DFT results

When Pb2TiSiO6 in Fm-3m is calculated with GGA-PBE, the conduction-band effective mass is 1.65 m0.

When the barium lead hafnium oxide BaPbHf2O6 in P4/mmm is calculated with SevenNet-l3i5 (machine-learned potential) (remark: without LO-TO splitting), the highest-frequency Γ mode without LO–TO splitting is 710 cm⁻¹.

We ran GGA-PBE on the niobium molybdenum nitride NbMoN2 in P-3m1 and found that its mean atomic volume is 10.5 Å^3/atom.

We ran HSE on ordered KCl0.75Br0.25 in R-3m ((0001) in-plane biaxial strain of +3%) and found that its calculated band gap is 5.92 eV.

When CoAg intermetallic in R-3m (at 12 gigapascals) is calculated with GGA-PBE, the magnetic moment per atom is 0.83 μB per atom.

When the gallium aluminum nitride Ga2AlN3 in P3m1 is calculated with GGA-PBEsol, the cell parameter a is 3.158 angstrom, the unit-cell parameter c is 15.37 angstrom, the theoretical density is 5.215 g/cm3, the mean nearest-neighbor separation is 1.920 angstrom, the shortest Al–X distance (X in the first shell) is 1.896 angstrom and the first-shell Al bond distance (max.) is 1.915 angstrom.

We ran MACE-MPA-0 (machine-learned potential) on ordered Sn0.75Si0.25 in R3m and found that its mean atomic volume is 31.1 Å^3/atom.

When LiCrRu2 intermetallic in Fm-3m ((001) in-plane biaxial strain of -0.5%) is calculated with PET-MAD-S 1.6 (machine-learned potential), the strain energy per atom is 0.848 meV/atom and the mean in-plane normal stress in the tension-positive convention is -2.162 GPa.

We ran PET-OMat-S (machine-learned potential) on Sc4In2AlN7 in R3m and found that its shear modulus (VRH average) is 112.5 GPa, its Young's modulus (Voigt–Reuss–Hill average) is 281.6 GPa, its single-crystal elastic constant C11 is 361.6 GPa, its single-crystal elastic constant C12 is 117.4 GPa, its single-crystal elastic constant C13 is 90.42 GPa and its single-crystal elastic constant C33 is 377.7 GPa.

As measured, HgSe (F-43m) has a band gap of 0.0 eV (zero-gap material). We ran revPBE+D3(BJ) on wurtzite HgSe in P63mc and found that its calculated band gap is 0.00 eV.

When bcc wolfram is calculated with rSCAN, the N(E) within ~0.2 eV of E_F is 0.402 states/eV per atom and the ⟨v_F⟩ is 8.707 10⁵ m/s.

When CuAl5 in R-3c is calculated with DFT-LDA (remark: doubtful: it includes the strain energy of another functional's geometry), the E_f is 0.03 eV per atom.

When GaSb (F-43m) is measured, the highest zone-centre phonon is 226 cm⁻¹ (by Raman scattering, on a bulk sample). When zinc-blende gallium(III) antimonide is calculated with PBE+SOC (remark: without LO-TO splitting), the highest-frequency Γ mode without LO–TO splitting is 210 cm⁻¹.

Experimentally, WN (hexagonal, P-6m2) at ambient pressure has a density of 15940 kg/m³. We ran GGA-PBE on tungsten mononitride in P63/mmc (at 8 gigapascals) and found that its theoretical density is 16.46 g/cm3, its mean nearest-neighbor separation is 2.177 angstrom and its d_min(W–any atom) is 2.177 angstrom.

We ran GGA-PBE on Ru2Co2Cu3Al7 intermetallic in P4mm (at 3 gigapascals) and found that its N(E) within ~0.4 eV of E_F is 0.390 states/eV per atom and its spin polarization P close to the Fermi level is 0.10 %.

When the copper manganese antimonide Cu3MnSb2 in P4mm is calculated with GGA-PBE, the N(E) within ~0.2 eV of E_F is 0.403 states/eV per atom, the spin polarization P close to the Fermi level is -16.91 % and the maximum atom-resolved spin moment is 3.631 Bohr magnetons.